DFT results

GW (G0W0@r2SCAN) run on ordered W0.5Mo0.5Se0.25Te1.75 [P3m1], ε = +2% along [1-100], all other strain components zero finished: calculated band gap E_g = 0.69 eV
DFT-r2SCAN run on U2Rh2Sn [P4/mbm], biaxial ε_∥ = +3%, (001) plane finished: magnetic moment per atom = 0.77 μ_B/atom
DFT-HSE06 run on V8Cr [I4/mmm] finished: V/N = 12.8 Å³/atom
DFT-PBEsol run on CuSbAs [P213], at 1 GPa finished: V/N = 18.9 Å³/atom
r2SCAN+D3(BJ) run on C2H8BrN [C2/m], on the lattice of C2H8IN finished: electron effective mass m* = 0.89 m₀
MACE-MPA-0 (machine-learned potential) run on Au3Sn [Pmmn] finished: V/N = 19.7 Å³/atom
DFT-r2SCAN run on V4MoSi3 [Cmmm], P = 2 GPa finished: V/N = 13.1 Å³/atom
DFT-PBEsol run on UPdAs2 [P4/nmm] finished: ΔH_f = -0.63 eV atom⁻¹
DFT-HSE06 run on MnCo2InN [P4/mmm], under uniaxial strain of +1.6% in the [001] direction finished: magnetic moment per atom = 1.15 μ_B/atom
rVV10 run on SiHBr3 [P63], P = 8 GPa finished: minimum optical phonon frequency ω_min at the Γ point (imaginary modes negative) = 73.14 cm^-1
DFT-PBEsol run on PuGa2 [P6/mmm] finished: unit cell dimension a = 4.512 Å, cell parameter along the c axis = 3.259 Å, crystallographic density D_x = 11.09 g/cm³, avg. NN distance r_NN = 2.761 Å, shortest Ga nearest-neighbour distance = 2.605 Å, maximum distance from Ga to its first-shell neighbors = 2.605 Å [experiment: a = 4.248, c = 4.107 Å (AlB2 type), density = 9.77 g/cm³ (AlB2 type, X-ray)]
DFT (LDA) run on BSe [Fm-3m] finished: D(E) averaged from about 0.2 eV below to about 0.2 eV above E_F = 0.264 states/eV per atom, average electron speed at the Fermi level = 14.51 10⁵ m/s, energy difference ΔE with respect to the R3m phase = 987.6 meV/atom
MACE-MPA-0 (machine-learned potential) run on ordered Sn0.625Ge0.375O [P4mm], P4mm configuration, 33% heteroatomic pairs (remark: doubtful: it includes the strain energy of another functional's geometry) finished: ΔH_f = -1.26 eV atom⁻¹
DFT-PBEsol run on Zn3Mg3Se5Te [C2/m] finished: ΔH_f = -0.76 eV atom⁻¹
DFT-HSE06 run on chalcopyrite CdSnP2 [I-42d], biaxial ε_∥ = +2%, (100) plane finished: cell parameter along the c axis = 11.81 Å, crystallographic density D_x = 4.693 g/cm³, avg. NN distance r_NN = 2.547 Å, shortest P nearest-neighbour distance = 2.528 Å, maximum distance from P to its first-shell neighbors = 2.599 Å, lattice strain perpendicular to the (100) planes = -2.190 % [experiment: unstrained CdSnP2 (I-42d): a = 5.9, c = 11.52 Å; unstrained CdSnP2 (chalcopyrite, I-42d): density = 4.85 g/cm³ (298 K, X-ray)]
rev-vdW-DF2 run on NbW2MoS8 [P3m1], under uniaxial strain of -1.2% in the [1-100] direction finished: D(E) averaged from about 0.4 eV below to about 0.4 eV above E_F = 0.202 states/eV per atom
EAM (force field) run on NiCu5Pd3 [Imm2] finished: minimum optical phonon frequency ω_min at the Γ point (imaginary modes negative) = 110.4 cm^-1
DFT-PBEsol run on Fe2Pt3Ni2 [Cm], biaxial ε_∥ = -1%, (010) plane finished: magnetic moment per atom = 1.13 μ_B/atom
TM run on VAg3 [Pm-3m] finished: ΔH_f = 0.35 eV atom⁻¹
r2SCAN+D3(BJ) run on C12H4I4Te2S4 [P-1] finished: crystallographic density D_x = 3.347 g/cm³, avg. NN distance r_NN = 1.517 Å, unit cell dimension a = 7.762 Å, b = 8.154 Å, cell parameter along the c axis = 9.542 Å, d_avg (Te site to first-shell neighbours) = 2.137 Å
DFT-HSE06 run on Cr3B4 [Immm] finished: ΔH_f = -0.03 eV atom⁻¹ [experiment: formation enthalpy = -281.2 kJ/mol, or -0.4163 eV/atom (orthorhombic, 298 K)]
PET-MAD-S 1.6 (machine-learned potential) run on Ga5N2PSb2 [R3m] finished: Hill shear modulus = 25.48 GPa, VRH-averaged elastic modulus E = 68.50 GPa, elastic stiffness constant C11 = 92.56 GPa, elastic stiffness constant C12 = 58.80 GPa, elastic stiffness constant C13 = 53.22 GPa, elastic stiffness constant C33 = 158.0 GPa
DFT (LDA) run on RuTi2O6 [P312], in the TaTi2O6 lattice finished: D(E) averaged from about 0.2 eV below to about 0.2 eV above E_F = 0.478 states/eV per atom, near-E_F spin polarization = -40.47 %, largest local magnetic moment (spin contribution) = 1.127 μB
PET-OMat-S (machine-learned potential) run on Cu3Sb [Pm-3m] finished: longitudinal sound velocity v_l (polycrystalline) = 3.949 km s⁻¹, S-wave velocity of the polycrystalline material = 1.358 km s⁻¹, Debye temperature from elastic wave velocities = 187.7 K